DFT results

MACE-MPA-0 (machine-learned potential) predicts that MgNi2Ga (space group #225) has a mean atomic volume of 13 Å³ per atom.

CHGNet 0.3.0 (machine-learned potential) predicts that BaCu2O2 (space group I41/amd) (+3% biaxial strain in the (001) plane) has a mean atomic volume of 17 Å³ per atom. Experiment gives unstrained BaCu2O2 (I41/amd) a volume of 16.48 Å³/atom (diffraction).

PBEsol predicts that TaMoNiAl9 (space group #146) (at a pressure of 10 GPa) has a mean atomic volume of 14 Å³ per atom.

PET-OMAD-S (machine-learned potential) gives SnPb4S2Te3 (space group #107) a mean atomic volume of 30 Å³ per atom.